Calculated properties

1. trigonal NiO6TeTi (space group P-31c, no. 163): Boltzmann equation in r²SCAN+U (remark: without scattering by spins) r2SCAN+U anisotropy ratio (max/min) of the lattice thermal conductivity at room temperature 1.21, lattice thermal conductivity κl along the lowest-conductivity direction, calculated with r²SCAN+U at room temperature 6.69 W m-1 K-1, directionally averaged κL at room temperature (BTE, r2SCAN+U) 7.65 W m-1 K-1
2. beta-chromium(III) phosphate (space group Cmcm, no. 63): Boltzmann equation in r²SCAN+U (remark: without scattering by spins) r2SCAN+U anisotropy ratio (max/min) of the lattice thermal conductivity at room temperature 1.38, lattice thermal conductivity κl along the lowest-conductivity direction, calculated with r²SCAN+U at room temperature 29.49 W m-1 K-1, directionally averaged κL at room temperature (BTE, r2SCAN+U) 33.36 W m-1 K-1
3. NiPdF6 (space group R-3): Boltzmann equation in r²SCAN+U (remark: without scattering by spins) r2SCAN+U anisotropy ratio (max/min) of the lattice thermal conductivity at room temperature 1.42, lattice thermal conductivity κl along the lowest-conductivity direction, calculated with r²SCAN+U at room temperature 11.11 W m-1 K-1, directionally averaged κL at room temperature (BTE, r2SCAN+U) 12.68 W m-1 K-1
4. monoclinic Cd2Mn3O8 (space group C2/m, no. 12): Boltzmann equation in r²SCAN+U (remark: without scattering by spins) r2SCAN+U anisotropy ratio (max/min) of the lattice thermal conductivity at room temperature 1.51, lattice thermal conductivity κl along the lowest-conductivity direction, calculated with r²SCAN+U at room temperature 8.29 W m-1 K-1, directionally averaged κL at room temperature (BTE, r2SCAN+U) 10.38 W m-1 K-1
5. BaCu(AsO4)F (space group P212121): Boltzmann equation in r²SCAN+U (remark: without scattering by spins) r2SCAN+U anisotropy ratio (max/min) of the lattice thermal conductivity at room temperature 1.54, lattice thermal conductivity κl along the lowest-conductivity direction, calculated with r²SCAN+U at room temperature 1.05 W m-1 K-1, directionally averaged κL at room temperature (BTE, r2SCAN+U) 1.41 W m-1 K-1
6. rutile MnF2 (space group P42/mnm): Boltzmann equation in r²SCAN+U (remark: without scattering by spins) r2SCAN+U anisotropy ratio (max/min) of the lattice thermal conductivity at room temperature 1.44, lattice thermal conductivity κl along the lowest-conductivity direction, calculated with r²SCAN+U at room temperature 6.33 W m-1 K-1, directionally averaged κL at room temperature (BTE, r2SCAN+U) 7.26 W m-1 K-1 [observed: thermal conductivity = 7.7 W/(m K) (single crystal, along a, 300 K)]
7. trigonal Mg2O3V (space group P-3m1, no. 164): Boltzmann equation in r²SCAN+U (remark: without scattering by spins) r2SCAN+U anisotropy ratio (max/min) of the lattice thermal conductivity at room temperature 1.36, lattice thermal conductivity κl along the lowest-conductivity direction, calculated with r²SCAN+U at room temperature 24.99 W m-1 K-1, directionally averaged κL at room temperature (BTE, r2SCAN+U) 31.06 W m-1 K-1
8. Y5Mo2O12 (space group C2): Boltzmann equation in r²SCAN+U (remark: without scattering by spins) r2SCAN+U anisotropy ratio (max/min) of the lattice thermal conductivity at room temperature 1.29, lattice thermal conductivity κl along the lowest-conductivity direction, calculated with r²SCAN+U at room temperature 1.74 W m-1 K-1, directionally averaged κL at room temperature (BTE, r2SCAN+U) 1.96 W m-1 K-1
9. monoclinic ferrous oxide (space group C2/c, no. 15): Boltzmann equation in r²SCAN+U (remark: without scattering by spins) r2SCAN+U anisotropy ratio (max/min) of the lattice thermal conductivity at room temperature 1.36, lattice thermal conductivity κl along the lowest-conductivity direction, calculated with r²SCAN+U at room temperature 8.07 W m-1 K-1, directionally averaged κL at room temperature (BTE, r2SCAN+U) 9.84 W m-1 K-1 [observed: FeO (Fm-3m): thermal conductivity = 2.3 W/(m K) (polycrystal, 298 K, laser flash)]